Computed values

At the HSE06 level, AlGa₂N₃ (Cmc2₁, orthorhombic) shows a highest zone-centre vibrational wavenumber from HSE06, excluding the LO shift of 724 cm^-1, a HSE06 integrated intensity of the strongest infrared band of 1656 km/mol per formula unit, a volume-normalized sum of all IR mode intensities calculated with HSE06 of 86.53 km/mol per Å³ and a relative contribution of the most intense peak to the total infrared intensity at the HSE06 level of 29 %.

According to HSE06, ZnCu₂SiSeS₃ (Cm, monoclinic) has a highest zone-centre vibrational wavenumber from HSE06, excluding the LO shift of 506 cm^-1, a Raman scattering efficiency of the strongest peak in the 150–450 cm⁻¹ range (HSE06) of 746.2 10⁻⁹ per cm and steradian, a HSE06-calculated total Raman efficiency S_tot in the 150–450 cm⁻¹ window without LO lines of 2231.7 10⁻⁹ per cm and steradian, a fraction of the full spectrum's integrated Raman intensity due to the strongest line from 150 to 450 cm⁻¹, calculated with HSE06 of 32 % and a HSE06 phonon frequency ω of the strongest Raman-active mode with 150 < ω < 450 cm⁻¹ of 345 cm^-1.

According to HSE06, VAlO₄ (Cmcm, orthorhombic) has a highest zone-centre vibrational wavenumber from HSE06, excluding the LO shift of 1025 cm^-1, a HSE06 integrated intensity of the strongest infrared band of 1173 km/mol per formula unit, a volume-normalized sum of all IR mode intensities calculated with HSE06 of 89.42 km/mol per Å³ and a relative contribution of the most intense peak to the total infrared intensity at the HSE06 level of 20 %.

At the HSE06+D3 level, NiNa₂S₂ (Cmc2₁, orthorhombic) shows a highest zone-centre vibrational wavenumber from HSE06, excluding the LO shift of 404 cm^-1, a Raman scattering efficiency of the strongest peak above 50 cm⁻¹ (HSE06) of 214.8 10⁻⁹ per cm and steradian, an area of the most intense Raman band as a percentage of the total spectral area (HSE06) of 29 %, a total Raman scattering efficiency above 50 cm⁻¹ (HSE06, LO modes excluded) of 729.1 10⁻⁹ per cm and steradian and a wavenumber of the most intense Raman band calculated with HSE06 of 362 cm^-1.

At the HSE06 level, alpha-V₂Cu₃O₈ (P1̄, triclinic) (remark: relaxed again to a b axis 7% longer than its try's) shows a highest zone-centre vibrational wavenumber from HSE06, excluding the LO shift of 941 cm^-1, a HSE06 integrated intensity of the strongest infrared band of 3186 km/mol per formula unit, a volume-normalized sum of all IR mode intensities calculated with HSE06 of 65.08 km/mol per Å³, a relative contribution of the most intense peak to the total infrared intensity at the HSE06 level of 30 % and a frequency ω of the mode with the highest IR intensity at the HSE06 level of 711 cm^-1.

At the HSE06 level, NbCoO₄ (C2/m, monoclinic) shows a highest zone-centre vibrational wavenumber from HSE06, excluding the LO shift of 958 cm^-1, a Raman scattering efficiency of the strongest peak above 50 cm⁻¹ (HSE06) of 429.1 10⁻⁹ per cm and steradian, a total Raman scattering efficiency above 50 cm⁻¹ (HSE06, LO modes excluded) of 1960.4 10⁻⁹ per cm and steradian, an area of the most intense Raman band as a percentage of the total spectral area (HSE06) of 22 % and a wavenumber of the most intense Raman band calculated with HSE06 of 958 cm^-1.

According to HSE06, TiCrLaCaO₆ (Pc, monoclinic) has a highest zone-centre vibrational wavenumber from HSE06, excluding the LO shift of 788 cm^-1, a Raman scattering efficiency of the strongest peak above 50 cm⁻¹ (HSE06) of 127.1 10⁻⁹ per cm and steradian, a total Raman scattering efficiency above 50 cm⁻¹ (HSE06, LO modes excluded) of 474.9 10⁻⁹ per cm and steradian, an area of the most intense Raman band as a percentage of the total spectral area (HSE06) of 27 % and a wavenumber of the most intense Raman band calculated with HSE06 of 788 cm^-1.

At the HSE06 level, NbCuO₃F (P1̄, triclinic) shows a highest zone-centre vibrational wavenumber from HSE06, excluding the LO shift of 976 cm^-1, a HSE06 integrated intensity of the strongest infrared band of 1001 km/mol per formula unit, a volume-normalized sum of all IR mode intensities calculated with HSE06 of 77.59 km/mol per Å³ and a relative contribution of the most intense peak to the total infrared intensity at the HSE06 level of 17 %.

According to HSE06, CuY₃O₆ (P1̄, triclinic) has a highest zone-centre vibrational wavenumber from HSE06, excluding the LO shift of 650 cm^-1, a HSE06 integrated intensity of the strongest infrared band of 1578 km/mol per formula unit, a volume-normalized sum of all IR mode intensities calculated with HSE06 of 60.17 km/mol per Å³, a relative contribution of the most intense peak to the total infrared intensity at the HSE06 level of 20 % and a frequency ω of the mode with the highest IR intensity at the HSE06 level of 338 cm^-1.

At the HSE06 level, FeNi₂SbO₆ (R3, rhombohedral) shows a highest zone-centre vibrational wavenumber from HSE06, excluding the LO shift of 720 cm^-1, a HSE06 integrated intensity of the strongest infrared band of 1734 km/mol per formula unit, a volume-normalized sum of all IR mode intensities calculated with HSE06 of 71.45 km/mol per Å³, a relative contribution of the most intense peak to the total infrared intensity at the HSE06 level of 23 % and a frequency ω of the mode with the highest IR intensity at the HSE06 level of 419 cm^-1.

According to HSE06+D3, TeF₄ (P2₁2₁2₁, orthorhombic) has a highest zone-centre vibrational wavenumber from HSE06, excluding the LO shift of 693 cm^-1, a relative contribution of the most intense peak to the total infrared intensity at the HSE06 level of 13 %, a HSE06 integrated intensity of the strongest infrared band of 241 km/mol per formula unit, a volume-normalized sum of all IR mode intensities calculated with HSE06 of 24.15 km/mol per Å³ and a frequency ω of the mode with the highest IR intensity at the HSE06 level of 159 cm^-1.

According to HSE06, MgGeAs2 (I-42d) has a highest zone-centre vibrational wavenumber from HSE06, excluding the LO shift of 295 cm^-1, a HSE06 integrated intensity of the strongest infrared band of 666 km/mol per formula unit, a volume-normalized sum of all IR mode intensities calculated with HSE06 of 9.60 km/mol per Å³, a relative contribution of the most intense peak to the total infrared intensity at the HSE06 level of 70 % and a frequency ω of the mode with the highest IR intensity at the HSE06 level of 295 cm^-1.

According to HSE06, NiTeO₄ (P2₁/c, monoclinic) has a highest zone-centre vibrational wavenumber from HSE06, excluding the LO shift of 797 cm^-1, a HSE06 integrated intensity of the strongest infrared band of 616 km/mol per formula unit, a volume-normalized sum of all IR mode intensities calculated with HSE06 of 62.85 km/mol per Å³ and a relative contribution of the most intense peak to the total infrared intensity at the HSE06 level of 15 %.

At the HSE06+D3 level, CdSe (P3₂21, trigonal) shows a highest zone-centre vibrational wavenumber from HSE06, excluding the LO shift of 210 cm^-1, a relative contribution of the most intense peak to the total infrared intensity at the HSE06 level of 32 %, a HSE06 integrated intensity of the strongest infrared band of 136 km/mol per formula unit and a volume-normalized sum of all IR mode intensities calculated with HSE06 of 9.12 km/mol per Å³.

According to HSE06, TaCrO₄ (I4₁md, tetragonal) has a highest zone-centre vibrational wavenumber from HSE06, excluding the LO shift of 873 cm^-1, a Raman scattering efficiency of the strongest peak above 50 cm⁻¹ (HSE06) of 139.3 10⁻⁹ per cm and steradian, a total Raman scattering efficiency above 50 cm⁻¹ (HSE06, LO modes excluded) of 680.7 10⁻⁹ per cm and steradian and an area of the most intense Raman band as a percentage of the total spectral area (HSE06) of 20 %.

According to HSE06, SnSr₂Se₄ (Ama2, orthorhombic) has a highest zone-centre vibrational wavenumber from HSE06, excluding the LO shift of 250 cm^-1, a Raman scattering efficiency of the strongest peak above 50 cm⁻¹ (HSE06) of 2500.1 10⁻⁹ per cm and steradian, a total Raman scattering efficiency above 50 cm⁻¹ (HSE06, LO modes excluded) of 5080.2 10⁻⁹ per cm and steradian, an area of the most intense Raman band as a percentage of the total spectral area (HSE06) of 49 % and a wavenumber of the most intense Raman band calculated with HSE06 of 195 cm^-1.

According to HSE06, AgCuAl2S4 (I-42m) has a highest zone-centre vibrational wavenumber from HSE06, excluding the LO shift of 461 cm^-1, a HSE06 integrated intensity of the strongest infrared band of 1544 km/mol per formula unit, a volume-normalized sum of all IR mode intensities calculated with HSE06 of 17.40 km/mol per Å³, a relative contribution of the most intense peak to the total infrared intensity at the HSE06 level of 56 % and a frequency ω of the mode with the highest IR intensity at the HSE06 level of 412 cm^-1.

At the HSE06 level, Al₂GaP₃ (Cc, monoclinic) shows a highest zone-centre vibrational wavenumber from HSE06, excluding the LO shift of 448 cm^-1, a HSE06 integrated intensity of the strongest infrared band of 731 km/mol per formula unit, a volume-normalized sum of all IR mode intensities calculated with HSE06 of 22.14 km/mol per Å³, a relative contribution of the most intense peak to the total infrared intensity at the HSE06 level of 27 % and a frequency ω of the mode with the highest IR intensity at the HSE06 level of 442 cm^-1.

At the HSE06 level, BiCdSrH (P4/nmm, tetragonal) shows a highest zone-centre vibrational wavenumber from HSE06, excluding the LO shift of 748 cm^-1, a Raman scattering efficiency of the strongest peak above 50 cm⁻¹ (HSE06) of 7354.9 10⁻⁹ per cm and steradian, a total Raman scattering efficiency above 50 cm⁻¹ (HSE06, LO modes excluded) of 14562.7 10⁻⁹ per cm and steradian and an area of the most intense Raman band as a percentage of the total spectral area (HSE06) of 51 %.

At the HSE06 level, Zr3GeO8 (I-42m) shows a highest zone-centre vibrational wavenumber from HSE06, excluding the LO shift of 777 cm^-1, a HSE06 integrated intensity of the strongest infrared band of 4071 km/mol per formula unit, a volume-normalized sum of all IR mode intensities calculated with HSE06 of 100.11 km/mol per Å³, a relative contribution of the most intense peak to the total infrared intensity at the HSE06 level of 31 % and a frequency ω of the mode with the highest IR intensity at the HSE06 level of 549 cm^-1.

According to HSE06+D3, SnIn₂Te (I4̄2d, tetragonal) has a highest zone-centre vibrational wavenumber from HSE06, excluding the LO shift of 210 cm^-1.

At the HSE06 level, Zr₂Gd₂O₇ pyrochlore shows a highest zone-centre vibrational wavenumber from HSE06, excluding the LO shift of 779 cm^-1, a Raman scattering efficiency of the strongest peak above 50 cm⁻¹ (HSE06) of 217.0 10⁻⁹ per cm and steradian, a total Raman scattering efficiency above 50 cm⁻¹ (HSE06, LO modes excluded) of 347.0 10⁻⁹ per cm and steradian, an area of the most intense Raman band as a percentage of the total spectral area (HSE06) of 63 % and a wavenumber of the most intense Raman band calculated with HSE06 of 301 cm^-1.

Experimentally, ZrGeO4 (I41/a) has a highest zone-centre phonon of 802 cm⁻¹ (powder, Raman spectroscopy). According to HSE06, ZrGeO₄ (I4₁/amd, tetragonal) has a highest zone-centre vibrational wavenumber from HSE06, excluding the LO shift of 920 cm^-1, a Raman scattering efficiency of the strongest peak above 50 cm⁻¹ (HSE06) of 125.1 10⁻⁹ per cm and steradian, a total Raman scattering efficiency above 50 cm⁻¹ (HSE06, LO modes excluded) of 492.0 10⁻⁹ per cm and steradian and an area of the most intense Raman band as a percentage of the total spectral area (HSE06) of 25 %.

According to HSE06, CuGd₃O₆ (P1̄, triclinic) has a highest zone-centre vibrational wavenumber from HSE06, excluding the LO shift of 642 cm^-1, a HSE06 integrated intensity of the strongest infrared band of 1520 km/mol per formula unit, a volume-normalized sum of all IR mode intensities calculated with HSE06 of 55.48 km/mol per Å³, a relative contribution of the most intense peak to the total infrared intensity at the HSE06 level of 20 % and a frequency ω of the mode with the highest IR intensity at the HSE06 level of 318 cm^-1.